Benchmark for Sb2O5 (C2/c)

Formation energy. Experiment gives -971.9 kJ/mol, or -1.439 eV/atom (formation enthalpy, 298 K) and -232 kcal/mol, or -1.44 eV/atom (formation enthalpy, 298 K). Calculations give -1.182 eV/atom with BEEF-vdW, -1.561 eV/atom with LDA, -1.182 eV/atom with BEEF-vdW, with its ensemble's spread, -1.299 eV/atom with PBEsol, -1.42 eV/atom with the RPA on formation and cohesion (on r2SCAN's orbitals), -1.242 eV/atom with HSE06, -1.415 eV/atom with r2SCAN, -1.363 eV/atom with vdW-DF3-opt2, -1.36 eV/atom with the RPA on formation and cohesion (on PBEsol's orbitals), -1.257 eV/atom with PBE0, -1.33 eV/atom with SCAN, -1.019 eV/atom with revPBE, -1.407 eV/atom with r2SCAN0 and -1.184 eV/atom with PBE.

Volume. Experiment gives 11.37 Å³/atom (diffraction). Calculations give 12.1 Å³/atom with PBE, 11.49 Å³/atom with PET-OMATPES (a learned potential that was trained on r2SCAN), at its own relaxed structure and not DFT's, 11.41 Å³/atom with r2SCAN+rVV10, 11.29 Å³/atom with LDA, 11.47 Å³/atom with PBE0, 12.49 Å³/atom with RPBE, 11.66 Å³/atom with PBEsol, 11.69 Å³/atom with vdW-DF-cx, 11.77 Å³/atom with vdW-DF3-opt2, 11.48 Å³/atom with HSE06, 12.56 Å³/atom with BLYP, 11.97 Å³/atom with MACE-MPA-0 (a learned potential that was trained on PBE), at its own relaxed structure and not DFT's, 11.53 Å³/atom with r2SCAN and 11.92 Å³/atom with optB88-vdW.

Cohesive energy. Experiment gives 4.2 eV per atom. Calculations give 4.33 eV/atom with r2SCAN+rVV10, 4.13 eV/atom with AFQMC, on the r2SCAN structure, 4.13 eV/atom with AFQMC on cohesion (with the RPA's size correction), 3.85 eV/atom with the RPA on formation and cohesion (on PBEsol's orbitals), 3.96 eV/atom with the RPA on formation and cohesion (on r2SCAN's orbitals), 4.3 eV/atom with diffusion Monte Carlo, on the r2SCAN structure, 4.28 eV/atom with diffusion Monte Carlo on cohesion (with LDA's fixed nodes), 3.96 eV/atom with RPA, on the r2SCAN structure, 4.17 eV/atom with r2SCAN and 4.19 eV/atom with PBE.

Density. In the lab it is 6.7 g/cm³. Calculations give 6.74 g/cm³ with r2SCANh, 6.65 g/cm³ with r2SCAN, 6.68 g/cm³ with HSE06, 6.65 g/cm³ with r2SCAN+U, 6.34 g/cm³ with PBE and 6.73 g/cm³ with r2SCAN+rVV10.